Computed values

Ti2CoNiSi2 [R3m], (0001) in-plane biaxial strain of +3% by TM -> theoretical E_gap 0.00 eV
AuPt5 [C2/m], at 16 GPa by MS1 -> theoretical E_gap 0.00 eV
BaCuGa2 [Cmcm] by SOGGA -> theoretical E_gap 0.00 eV
Al2O3 [P63/mmc] by LDA+U -> theoretical E_gap 4.49 eV [expt.: Al2O3 (phase not stated): band gap = 8.8 eV]
VFe4AlSi2 [R-3m], R-3m site ordering, fraction of unlike pairs = 50% by r2SCAN -> theoretical E_gap 0.00 eV
LaGaN2 [P3_121], under uniaxial strain of -1.2% in the [0001] direction by HSE06 -> theoretical E_gap 3.87 eV
Hg4SSe2Te [R3m], (10-10) in-plane biaxial strain of +1.5% by PBEsol -> theoretical E_gap 0.00 eV
AsOFCl2 [P2_1/c] by mBJ -> theoretical E_gap 4.63 eV
Ba2MnO3 [P-3m1] by HSE03 -> theoretical E_gap 2.48 eV
Ti3AlN2 [P6_3/mmc] by HSEsol -> theoretical E_gap 0.00 eV
Li5NBr2 [Immm] by mTASK -> theoretical E_gap 4.66 eV
ZnHg4Se2Te3 [I-4m2], (001) in-plane biaxial strain of -0.5% by PBEsol -> theoretical E_gap 0.00 eV
C18H8S4 [P21/c] by DSH -> theoretical E_gap 3.54 eV
hexagonal C40 TiSi2, under uniaxial strain of +1.5% in the [1-100] direction by HSE06 -> theoretical E_gap 0.00 eV [expt.: unstrained TiSi2 (Fddd): band gap = 0 eV (a metal, no gap)]
AlB2P2Sb [P3m1] by HSE06 -> theoretical E_gap 1.05 eV
LuAlH4F2 [I4/mmm] by TASK -> theoretical E_gap 4.74 eV